r²SCAN run on Y₂ScInN₄ (I-4m2, No. 119) (remark: without LO-TO splitting) finished: maximum zone-center phonon frequency (no LO-TO splitting) = 484 cm-1
HSE06@PBE run on SnGeTe2 (Cm), (010) surface, 6.4 Å film finished: VBM depth below vacuum = 4.60 eV
PBE run on HfSn₃O₈ (C2/m, No. 12) finished: lattice parameter a = 9.680 angstrom, lattice parameter b = 6.488 angstrom, lattice constant c = 4.841 angstrom, angle between the a and c axes of the conventional cell = 90.17 deg
PBEsol run on HgMg₂Se₃ (Imm2, No. 44) finished: atomic volume = 27.0 Å³/atom
SevenNet-0 (machine-learned potential) run on monoclinic titanium monoxide finished: ΔHf = -2.48 eV per atom; vs measured: formation enthalpy = -542.7 kJ/mol (monoclinic, 298 K)
rev-vdW-DF2 run on 1T-PtSe2 (P-3m1), sheet, 2 layers finished: cleavage energy = 0.46 J m⁻²
PBEsol run on NbWCSi (Pmm2, No. 25) finished: ΔHf = -0.11 eV per atom
LDA run on Sn3S2Se3Te (Cm) (remark: doubtful: it includes the strain energy of another functional's geometry) finished: ΔHf = -0.33 eV per atom
PBEsol run on MnCu (R-3m, No. 166) (remark: doubtful) finished: lattice parameter a = 2.441 angstrom, lattice constant c = 12.72 angstrom, ρ_calc = 8.989 g/cm³, mean nearest-neighbor separation = 2.441 angstrom, smallest interatomic separation = 2.441 angstrom
rVV10 run on Ge₃Si₃N₈ (P-6, No. 174), neutral Si_Ge defect, 28-atom supercell, elemental reference states (remark: doubtful: it includes the strain energy of another functional's geometry) finished: formation energy E_f = -2.65 eV
PBE+U run on TiNbO4 (Cmmm), (010) surface, 13.5 Å film finished: WF = 4.07 eV
PET-MAD-S 1.6 (machine-learned potential) run on Ga3AlAs3Sb (Amm2), Pb substituting for Al, 1 in 4 finished: ΔE_sub = 1.69 eV
PBEsol run on cubic gallium nitride(110) surface, t_film = 9.6 Å finished: VBM depth below vacuum = 5.84 eV; vs measured: GaN (P63mc): ionisation energy = 7.5 eV (p-type; sum of electron affinity and band gap)
PBEsol run on Sc₄InN₅ (R-3m, No. 166) finished: average high-frequency dielectric constant = 10.79, mean long-wavelength refractive index = 3.285
HSEsol run on SiC (silicon carbide) (P3m1, No. 156), N_C defect (site 3 of 5), 1 in every 20 substituted finished: calculated widest DOS gap near the Fermi level EF = 1.929 eV, calculated occupied-unoccupied gap = 0.000 eV; vs measured: undoped SiC (phase not stated): band gap = 3.3 eV
optB88-vdW run on LiAgCl₂ (Pmn2₁, No. 31), neutral Hᵢ defect, 32-atom simulation cell, +0.5% equibiaxial strain parallel to (001) finished: calculated widest DOS gap near the Fermi level EF = 1.544 eV, calculated occupied-unoccupied gap = 0.177 eV
LDA run on Ta₂NbCN₂(010) surface (Amm2, No. 38), t_film = 9.1 Å finished: mean nearest-neighbor separation = 2.040 angstrom, slab thickness d between the centres of the outermost atoms = 8.118 angstrom, smallest interatomic separation = 1.973 angstrom
LDA run on Cd₈Se₄Te₃S (R3m, No. 160) (remark: doubtful: it includes the strain energy of another functional's geometry) finished: ΔHf = -0.44 eV per atom
PBEsol run on Ru, (111) film, about 11 Å thick, with Cu for the outermost Ru finished: WF = 4.83 eV
PBE run on AgSe, (110) slab, around 10 Å in thickness finished: WF = 5.79 eV
PBEsol+D3(BJ) run on Ga₂AlP₃ (P3m1, No. 156), Zn_Ga defect (site 2 of 2), 1 in every 8 substituted (remark: doubtful: it includes the strain energy of another functional's geometry) finished: ΔE_sub = 1.05 eV
PBE run on 2H-barium manganite (P6₃/mmc, No. 194) (remark: not the ground state) finished: largest on-site spin moment = 2.811 μB; vs measured: ordered moment = 1.31 μB (for Mn, 1.7 K, neutron powder diffraction)
PBE+D3(BJ) run on SnGeSi₆O₁₆ (C2, No. 5) (remark: doubtful: it includes the strain energy of another functional's geometry) finished: ΔHf = -2.38 eV per atom
revPBE run on Al2AsP (P-4m2), neutral P vacancy, 32-atom cell finished: M_tot per cell = 1 μB, largest on-site spin moment = 0.045 μB